DFT (PBEsol) predicts that bct Sn in I4/mmm has a density of states within about 0.2 eV of the Fermi energy of 0.531 states/eV per atom, an avg. Fermi velocity vF of 15.46 10⁵ m/s, a direction-averaged Drude plasma frequency of 11.46 eV, a basal-plane Drude plasma energy ħω_p of 11.71 eV, an intraband plasma frequency ωp (E ∥ c) of 10.94 eV and a direction-averaged ρλ of 5.954 10⁻¹⁶ Ω m².

PET-OMat-S (machine-learned potential) predicts that trigonal CsAu3Se2 in No. 164 has a V/N of 34.7 Å³/atom. When it is measured, the volume is 29.64 Å³/atom (diffraction).

DFT (PBEsol) gives B2 AuZn in Pm-3m a V/N of 15.3 Å³/atom. Experiment gives it a volume of 15.58 Å³/atom (diffraction).

WC predicts that rhombohedral CaCN2 (calcium cyanamide) in No. 166 ((0001) in-plane biaxial strain of +1.5%) has an E_strain of 2.197 meV atom⁻¹ and an average in-plane normal stress (+ tensile, − compressive) of 1.602 GPa.

rigid-ion Morse (force field) gives zinc-blende ZnO (at a pressure of 1.5 GPa) a V/N of 11.5 Å³/atom. Experimentally, ZnO (P63mc) at ambient pressure has a volume of 11.90 Å³/atom (298 K, diffraction).

DFT (PBEsol) gives tetragonal IrO2 (iridium oxide) in No. 136 ((100) biaxial strain, ε∥ = -2.25%, ε⊥ = 0) a density of states within about 0.2 eV of the Fermi energy of 0.439 states/eV per atom, a direction-averaged Drude plasma frequency of 4.125 eV, a direction-averaged ρλ of 11.45 10⁻¹⁶ Ω m², an E_strain of 24.98 meV atom⁻¹ and an average in-plane normal stress (+ tensile, − compressive) of -17.80 GPa.

PET-MAD-S 1.6 (machine-learned potential) gives tetragonal HfSiC2 in No. 115 ((001) biaxial strain, ε∥ = +2%, ε⊥ = 0) an E_strain of 11.97 meV atom⁻¹ and an average in-plane normal stress (+ tensile, − compressive) of 7.167 GPa.

DFT (PBEsol) gives 4H-Ag in P63/mmc (-3% biaxial strain in the (0001) plane) a density of states within about 0.2 eV of the Fermi energy of 0.268 states/eV per atom, an avg. Fermi velocity vF of 13.91 10⁵ m/s, a direction-averaged Drude plasma frequency of 9.207 eV, a basal-plane Drude plasma energy ħω_p of 9.282 eV, an intraband plasma frequency ωp (E ∥ c) of 9.053 eV and a direction-averaged ρλ of 8.210 10⁻¹⁶ Ω m². When unstrained Ag (Fm-3m) is measured, the plasma energy is 9.2 eV (optical constants), the plasma energy is 9.1 eV (Drude model parameter) and the plasma energy is 9.2 eV (Drude fit with constant interband permittivity).